Simulation summary

Formula, Space group, Functional, Calculated band gap Eg [eV], experimental value
Ga2GeSe, I-42d, G0W0 with spin-orbit coupling, 1.05, -
CsRb4GeAs3, Pnma, HSE06, 0.98, -
Cs2NaInBi2, Ibam, HSE06, 0.78, -
ordered Mg0.5Zn0.5Se2, P2_1/c, r²SCAN+rVV10, 1.39, -
AlF3, P6322, HSE06, 10.51, AlF3 (R-3c): band gap 11.0 eV (approximate value)
PtSnO4, I4/m, HSE06, 3.31, -
PbV4O12, Pbcn, HSE06, 2.50, -
chalcopyrite CuAlS2, I-42d, DD-RSH-CAM with spin-orbit coupling, 3.94, band gap 3.5 eV (optical absorption and thermoreflectance)
KBaInH6, F-43m, HSE06, 2.50, -
HgH2PO4, P2_1/c, HSE06, 4.55, -
Lu2UO6, C2/c, HSE06, 2.58, -
ordered Cd0.4Zn0.6In0.2Ga0.8AsS, Pmm2, r2SCAN, 0.85, -
LiMgB3C3, P6_322, HSE06, 1.69, -
Ba3AlSb3, Cmce, an optimally tuned hybrid with spin-orbit coupling, 0.99, -
RbSrBiO3, P213, r2SCAN, 4.18, -
HgSe2, Pa-3, HSE06, 0.14, -